First-principles data

Experiment gives unstrained MgO (Fm-3m) a band gap of 7.7 eV (approximate). MgO (Fm-3m) (+1.5% uniaxial strain along [110], other dimensions held) was studied in DFT-HSE06, where its computed band gap equals 5.99 eV.

ordered Hf0.5Zr0.5O2 (Cmmm) was studied in GW (G₀W₀@PBE), where its computed band gap equals 5.21 eV.

Experimentally, unstrained Cd0.5Ca0.5O (alloy, Fm-3m) has an optical gap of 2.83 eV. CaCdO2 (P4/mmm) (+2.4% equibiaxial strain in (001)) was studied in DFT-PBE, where its computed band gap equals 0.19 eV.

As measured, unstrained WP2 (Cmc21) has a band gap of 0 eV (a metal, no gap). WP2 (I4/mmm) (in the unit cell of WAs2) was studied in DFT-PBE, where its computed band gap equals 0.00 eV.